PET-MAD-S 1.6 (machine-learned potential) gives NaLiRaSnSe4 [I-4] (-0.8% biaxial strain in the (001) plane) a cell volume per atom of 30 Å3/atom. r²SCAN gives BaAgF₆ [No. 12] a cell volume per atom of 15 Å3/atom. B3LYP gives NaPbLaBr₆ [No. 143] a cell volume per atom of 31 Å3/atom. rev-vdW-DF2 gives In₅Ga₃Se₇S [No. 156] (at 1 GPa) a cell volume per atom of 27 Å3/atom. GGA-PBEsol gives Na5AgAs2S8 [Pm] a cell volume per atom of 25 Å3/atom. rev-vdW-DF2 predicts that LaSnTe₃ [No. 162] has a cell volume per atom of 38 Å3/atom. r²SCAN gives Al₂SSeTe [No. 1] (P1 order with 62% unlike pairs) a cell volume per atom of 27 Å3/atom. rev-vdW-DF2 gives Ge₃Sc₂Se₃Te₃ [No. 160] a cell volume per atom of 26 Å3/atom. PET-MAD-S 1.6 (machine-learned potential) predicts that Rb₂AgLaCl₆ [No. 225] (-0.75% biaxial strain in the (110) plane) has a cell volume per atom of 32 Å3/atom. CHGNet 0.3.0 (machine-learned potential) predicts that K₄HgP₂ [No. 166] (+1% biaxial strain in the (11-20) plane) has a cell volume per atom of 36 Å3/atom. In the lab, unstrained K4HgP2 (R-3m) shows a volume of 35.78 Å³/atom (diffraction). N12 gives CdSc2Zr [P4/mmm] (+2.25% biaxial strain in the (001) plane) a cell volume per atom of 23 Å3/atom. PET-OMat-S (machine-learned potential) predicts that Nb4O5 [P42/nmc] has a cell volume per atom of 12 Å3/atom. In experiments on it, the volume is 11.83 Å³/atom (diffraction). r²SCAN gives Rb₂AuNiF₆ [No. 225] a cell volume per atom of 15 Å3/atom. GGA-PBEsol predicts that BaPb₂P₂O₈ [No. 160] has a cell volume per atom of 14 Å3/atom. GGA-PBEsol gives Co₂Pt₂NiAl [No. 12] a cell volume per atom of 12 Å3/atom. PET-OMat-S (machine-learned potential) gives Rb₂ZrBr₆ [No. 225] a cell volume per atom of 37 Å3/atom. r²SCAN predicts that PdTe₂ [No. 164] (-3% biaxial strain in the (10-10) plane) has a cell volume per atom of 24 Å3/atom. When unstrained PdTe2 (P-3m1) is measured, the volume is 23.90 Å³/atom (113 K, diffraction). r²SCAN predicts that Hf2CrMn [Fm-3m] (-3% uniaxial strain along [111]) has a cell volume per atom of 16 Å3/atom. LDA+U predicts that Li₈SnSiO₈ [No. 38] has a cell volume per atom of 9 Å3/atom. optPBE-vdW gives La₂Ir₃CuTl₄ [No. 115] a cell volume per atom of 24 Å3/atom. OFR2 predicts that HfPd [No. 51] has a cell volume per atom of 18 Å3/atom. r²SCAN gives K2Mg2SbBi [P4mm] a cell volume per atom of 33 Å3/atom. r²SCAN predicts that Cu₅Ge [No. 155] has a cell volume per atom of 12 Å3/atom. GGA-PBEsol gives TiCoGe [P-62m] a cell volume per atom of 13 Å3/atom.